orthorhombic SnGeSe₂ (Pmc2₁), free-standing 2D crystal, 1 layer
functional: r²SCAN+rVV10
remark: doubtful: it includes the strain energy of another functional's geometry
ΔH_f: -0.19 eV atom⁻¹

monoclinic Mg₄SnGeO₄Se₄ (Cm)
functional: DFT (PBE)
remark: doubtful: it includes the strain energy of another functional's geometry
ΔH_f: -1.41 eV atom⁻¹

Cu3Au-type HfIr₃
functional: DFT (PBE)
remark: doubtful: it includes the strain energy of another functional's geometry
ΔH_f: -0.78 eV atom⁻¹

LiOH (P4/nmm), sheet, 1 layer
functional: SevenNet-l3i5+D3(BJ) (machine-learned potential)
ΔH_f: -1.53 eV atom⁻¹

Ta3NbP4 (C2)
functional: DFT (PBEsol)
ΔH_f: -1.05 eV atom⁻¹

cubic Al₃BN₄ (P-43m)
functional: MACE-MPA-0 (machine-learned potential)
ΔH_f: -1.18 eV atom⁻¹

rhombohedral Mg₂SSe (R-3m)
functional: MACE-MPA-0 (machine-learned potential)
ΔH_f: -1.32 eV atom⁻¹

tetragonal iron boride (Fe₂B) (I4/mcm)
functional: DFT (PBEsol)
ΔH_f: -0.38 eV atom⁻¹
lab value: formation enthalpy = -66.9 kJ/mol (at 298 K)